First-principles data

formula, space group, method, result, lab value
ordered Sn0.5Si0.5O2, #2, r2SCAN, density 4.94 g/cm³; energy above competing phases 93 meV/atom; cohesive energy 5.57 eV/atom, -
Zn4Cu9Sr, #140, r2SCAN, phonon-limited resistivity at 300 K along the best direction in r2SCAN 8.18 μΩ cm; ratio of the highest to the lowest resistivity by direction in r2SCAN 1.56; phonon-limited resistivity at 77 K by Ziman's formula in r2SCAN 1.88 μΩ cm; rise of the phonon-limited resistivity with temperature at 300 K in r2SCAN 0.354 % per K; Drude lifetime of the electrons at 300 K in r2SCAN 14.5 fs; plasma energy in r2SCAN 5.60 eV, -
Mo2W2V, #12, r2SCAN, volume 15 Å³ per atom, -
AlGaLaN3, #9, r2SCAN, "largest coupling of a longitudinal thickness vibration 2.8 %; largest longitudinal piezoelectric strain coefficient 7.5 pC/N; largest longitudinal piezoelectric stress coefficient 1.05 C/m²; largest transverse coefficient e31,f of a clamped film 1.29 C/m²; largest longitudinal piezoelectric voltage coefficient 42.7 mV m/N; largest harvesting figure e31,f²/ε 10.0 GPa", -
InBaO, #47, r2SCAN, magnetic moment 0.0 μB per atom, -
gallium orthoniobate (GaNbO4), #12, HSE06, volume 12 Å³ per atom, GaNbO4 (C2): volume = 12.59 Å³/atom (diffraction)
Zn3In8Sn3N14, P21, r²SCAN+rVV10, formation energy -0.1 eV per atom, -
(112) Bi2La4O3 surface, #134, r²SCAN+rVV10, work function 3.3 eV, -